DFT results

According to PBE0, cubic PbHfO3 (Pm-3m) has a calculated Eg^dir of 4.209 eV. In experiments on PbHfO3 (perovskite, Pbam), the band gap is 3.4 eV (optical measurement). According to DFT (PBEsol), hexagonal Ni2PAs (P-6m2) (+3% biaxial strain in (0001), no Poisson relaxation) (remark: without LO-TO splitting) has an ω_max(Γ) of 302 cm⁻¹. According to hybrid DFT (HSE06), half-Heusler TiPtSn ((001) biaxial strain, ε = -3%) has a calculated Eg^dir of 2.135 eV. According to PET-MAD-S 1.6 (machine-learned potential), monoclinic Nb3W3Co6Ag (Cm) (applied [010]–[001] shear of +6.75%) has a ΔE vs. the undeformed cell of 16.24 meV per atom and a stress in shear of 5.621 GPa. According to DFT (PBEsol), BaPb2Zr3O9 (Amm2) has a volume of 14.6 Å³ per atom. At the MACE-MPA-0 (machine-learned potential) level, rhombohedral BiCoO3 (R3c) ((0001) biaxial strain, ε = -1%) shows a volume of 12.3 Å³ per atom. At the rSCAN level, trigonal PbSi4C4Sn (P3m1) ((0001) biaxial strain, ε = +1.6%) shows a density of states within about 0.2 eV of the Fermi energy of 0.163 states/eV per atom. According to DFT (PBEsol), cubic BaZrO3 has a volume of 14.9 Å³ per atom. In the lab, BaZrO3 (Pm-3m) shows a volume of 14.73 Å³/atom (diffraction). According to DFT (r2SCAN), cubic Cu2AgSn (Fm-3m) ((001) biaxial strain, ε = +2.25%) has a density of states within about 0.2 eV of the Fermi energy of 0.213 states/eV per atom, an average Fermi velocity of 12.53 10⁵ m/s, a ΔE vs. the undeformed cell of 1.855 meV per atom and a mean in-plane stress (negative in compression) of 0.424 GPa. According to PET-OMAD-S (machine-learned potential), hexagonal TiNbN2 (P-6m2) has a Hill shear modulus of 145.9 GPa, a Young's modulus E in the Hill approximation of 371.3 GPa, an elastic constant C11 of 491.9 GPa, an elastic constant C12 of 168.6 GPa, an elastic constant C13 of 154.7 GPa and an elastic constant C33 of 504.6 GPa. At the PET-OMat-S (machine-learned potential) level, orthorhombic GaAlNP (Pmc2_1) shows a Hill shear modulus of 68.91 GPa, a Young's modulus E in the Hill approximation of 172.1 GPa, a Poisson's ratio (Voigt–Reuss–Hill average) of 0.249, a Vickers hardness (empirical model) of 10.40 GPa, a polycrystalline longitudinal sound velocity of 7.344 km s⁻¹ and a S-wave velocity of the polycrystalline material of 4.247 km s⁻¹. At the DFT (r2SCAN) level, cubic PbZrO3 (Pm-3m) (initialized in Pm-3m symmetry) shows a ΔE relative to P4mm of 50.03 meV per atom.